Simulation summary

CdGa4P4S [R3m] | DFT-HSE06 | calculated least direct gap: 2.36 eV
monoclinic potassium hexachlorotellurate | r2SCAN+rVV10 | volume: 28 Å³/atom [measured: K2TeCl6 (Fm-3m): volume = 28.96 Å³/atom (diffraction)]
InV2O5 [Cmcm] | r2SCAN+U | bulk modulus: 174 GPa
La3Rh2In3 [P-62m] | DFT-r2SCAN | magnetic moment: 0.0 μB/atom
Ag2ZrTeO6(21-31) surface [R-3] | DFT-r2SCAN | surface energy: 1.1 J/m2
HfZr2Rh3 [P-3m1], (10-12) surface | DFT-r2SCAN | work function: 3.9 eV
Tl2Fe(SO4)2·6H2O [P21/c] | r2SCAN+U | density: 3.72 g/cm³ | energy above competing phases: -5 meV/atom
LaBi3S6 [P21/m] | r2SCAN+rVV10 | shear modulus: 26 GPa | Young's modulus: 67 GPa